DFT results

* trigonal SnCd₃STe₃ in P3m1, #156: PBEsol average volume per atom 32.9 Å³ per atom
* cubic uranium trisilicide in Pm3̄m, #221, +1.5% biaxial strain in the (001) plane: OFR2 average volume per atom 16.2 Å³ per atom [experiment: unstrained USi3 (Pm-3m): volume = 16.44 Å³/atom (diffraction)]
* tetragonal Sr₂Ti₂Sb₂OF₂ in I4/mmm, #139: PET-OMat-S (machine-learned potential) average volume per atom 20.2 Å³ per atom
* monoclinic C₂H₈FN₄O₄P in Cc, #9, -1% uniaxial strain along [001]: SevenNet-0+D3(BJ) (machine-learned potential) average volume per atom 9.2 Å³ per atom [experiment: unstrained C2H8FN4O4P (Cc): volume = 9.40 Å³/atom (120 K, diffraction)]
* TiSe2 in R3m: HSE06+D3(BJ) average volume per atom 20.6 Å³ per atom [experiment: TiSe2 (P-3m1): volume = 21.60 Å³/atom (diffraction)]
* orthorhombic SnSi₄C in Imm2, #44, -2.4% biaxial strain in the (001) plane: r2SCAN average volume per atom 18.0 Å³ per atom
* hexagonal titanium monoselenide in P6̄m2, #187: r2SCAN average volume per atom 17.1 Å³ per atom [experiment: TiSe (P63/mmc): volume = 17.06 Å³/atom (diffraction)]
* monoclinic SrAuO₂ in C2/m, #12: HSE06 average volume per atom 15.9 Å³ per atom
* tetragonal BaLaTi₂O₆ in P4/mmm, #123, at 20 GPa: r2SCAN average volume per atom 11.4 Å³ per atom
* orthorhombic Ge₂SnSSe₂ in Imm2, #44: r2SCAN average volume per atom 24.3 Å³ per atom
* monoclinic Ga₂Al₂P₃Sb in Cm, #8: r2SCAN average volume per atom 22.4 Å³ per atom
* orthorhombic Sr₃PbH₂ in Cmcm, #63: r2SCAN average volume per atom 27.5 Å³ per atom
* InGa6Sb5As2 in R3m, -3% biaxial strain in the (0001) plane: SevenNet-0 (machine-learned potential) average volume per atom 28.0 Å³ per atom
* cubic RuPdP in F4̄3m, #216: AM05 average volume per atom 14.0 Å³ per atom
* orpiment (diarsenic trisulfide), -1% biaxial strain in the (010) plane: PET-OMat-S+D3(BJ) (machine-learned potential) average volume per atom 21.8 Å³ per atom [experiment: unstrained As2S3 (P21/c): volume = 23.14 Å³/atom (diffraction)]
* hexagonal strontia in P6₃/mmc, #194: rigid-ion Morse (force field) average volume per atom 21.0 Å³ per atom [experiment: SrO (Fm-3m): volume = 17.01 Å³/atom (diffraction)]
* rhombohedral Sc₂Ru₃Co in R3̄m, #166, +2% uniaxial strain along [0001]: r2SCAN average volume per atom 15.7 Å³ per atom
* monoclinic AlTa₂W₈ in C2/m, #12: PET-MAD-S 1.6 (machine-learned potential) average volume per atom 16.2 Å³ per atom
* rhombohedral B₇P₄Sb₃ in R3m, #160: MACE-MPA-0 (machine-learned potential) average volume per atom 14.6 Å³ per atom
* tetragonal NiPd₂Fe in P4/mmm, #123, +2% biaxial strain in the (001) plane: MACE-MPA-0 (machine-learned potential) average volume per atom 13.8 Å³ per atom
* anti-K2NiF4-type K₄OBr₂: PET-MAD-S 1.6 (machine-learned potential) average volume per atom 31.4 Å³ per atom [experiment: volume = 31.25 Å³/atom (diffraction)]
* cubic HoAl₂ in Fd3̄m, #227, +2.4% uniaxial strain along [001]: PET-OMat-S (machine-learned potential) (remark: not the ground state) average volume per atom 20.4 Å³ per atom
* Ag3Ni2F7 in I4/mmm, at 16 GPa: BEEF-vdW average volume per atom 12.0 Å³ per atom
* tetragonal RuFe₃Cd₄ in P4/mmm, #123: PET-OMat-S (machine-learned potential) average volume per atom 16.5 Å³ per atom
* monoclinic In₂Ga₃P₅ in Cm, #8: PBEsol average volume per atom 22.1 Å³ per atom
* CdPbP2 in P-4m2: r2SCAN average volume per atom 27.1 Å³ per atom
* orthorhombic dichromium boride: PBEsol average volume per atom 9.1 Å³ per atom [experiment: Cr2B (I4/mcm): volume = 9.67 Å³/atom (diffraction)]
* tetragonal RhPdAs in P4/nmm, #129: PET-OMat-S (machine-learned potential) average volume per atom 15.9 Å³ per atom
* monoclinic ScZr₂NbC₄ in P2/m, #10: PET-OMAD-S (machine-learned potential) average volume per atom 12.1 Å³ per atom
* cubic Nb₆MnMg in Pm3̄, #200, -0.8% uniaxial strain along [111]: r2SCAN+SOC average volume per atom 17.1 Å³ per atom
* monoclinic Rh₂NiCu₅ in C2/m, #12: PET-OMat-S (machine-learned potential) average volume per atom 12.5 Å³ per atom
* monoclinic Zr₈Ir₅RhCo₂ in Cm, #8: PBEsol average volume per atom 17.4 Å³ per atom